Calculations on Br₆Cs₂NaTi [Fm3̄m] with hybrid DFT (HSE06) yield a largest atomic spin magnetic moment of 0.913 μB.
Calculations on KNaO₆Ru₂(001) [C2/c] (13.7 Å thick) with BEEF-vdW (remark: not the ground state) yield a largest atomic spin magnetic moment of 0.607 μB.
Calculations on Co₃In₂O₈ [C2/m] with DFT (LDA) (remark: doubtful: the smearing may have much effect on the result) yield a largest atomic spin magnetic moment of 0.369 μB.
With hybrid DFT (HSE06), we obtain for Ta substituting for Fe in L12 Ni3Fe [Pm-3m] (1 in 8) a largest atomic spin magnetic moment of 3.609 μB.
With DFT (PBEsol), we obtain for CoF₈Mg₃ [C2/m] a largest atomic spin magnetic moment of 2.558 μB.
Calculations on CrMnO₆Ti [P312] with MS2 (remark: not the ground state) yield a largest atomic spin magnetic moment of 2.633 μB.
With DFT (r2SCAN), we obtain for F₈Fe₂Hf [I4̄2m] a largest atomic spin magnetic moment of 3.562 μB.
Calculations on Ge substituting for As in NaMgAsO4 [I-4] (1 in 5) with Hartree-Fock (remark: doubtful: the run may have ended in a false, metastable or unconverged electronic or spin state) yield a largest atomic spin magnetic moment of 0.307 μB.
With HISS, we obtain for F₆InVZn(112̄0) [P312] (8.0 Å thick) a largest atomic spin magnetic moment of 1.653 μB.
Experiment gives Ba2LaRuO6 (P-1) an ordered moment of 1.96 μB (powder, for Ru, neutron diffraction). With vdW-DF2, we obtain for Ba2LaRuO6 [R-3] (remark: not the ground state) a largest atomic spin magnetic moment of 1.991 μB.
With r2SCAN+D3(BJ), we obtain for Cs2MoF6 [P-3m1] a largest atomic spin magnetic moment of 1.270 μB.
In experiments on BaFe2O8P2 (R-3), the ordered moment is 5 μB (for Fe, powder neutron diffraction). Calculations on BaFe₂O₈P₂ [R3̄] with DFT (r2SCAN) yield a largest atomic spin magnetic moment of 3.654 μB.
Calculations on Cl incorporated on the S sublattice in laurite (ruthenium disulfide) (site fraction 1/16) with DFT (r2SCAN) yield a largest atomic spin magnetic moment of 0.311 μB.
Calculations on a thin (110)-oriented layer of EuIn₄ (thickness ≈ 9 Å, Tl substituted for the outermost In) with DFT (PBEsol) yield a largest atomic spin magnetic moment of 6.928 μB.
With mTASK, we obtain for Ba incorporated on the Rb sublattice in As₂Cs₃Cu₂Rb [Pm] (site fraction 1/4) a largest atomic spin magnetic moment of 0.063 μB.
With DFT (r2SCAN), we obtain for FeGe₂NaO₆(110) [C2/c] (13.1 Å thick) (remark: not the ground state) a largest atomic spin magnetic moment of 4.026 μB.